* GaSbTe3 (R3m), with the lattice vectors of InSbTe3: PBE+D3(BJ) (remark: doubtful) Drude plasma frequency for light polarized in the basal plane 2.033 eV
* WC-type NbN, 6 GPa: AM05 (remark: doubtful) Drude plasma frequency for light polarized in the basal plane 1.826 eV, free-carrier plasma energy in the c direction 1.521 eV [lab value: NbN (Fm-3m): plasma energy 10.6 eV (film, ellipsometry), plasma energy 9.15 eV (film, Drude-Lorentz fit to a published dielectric function)]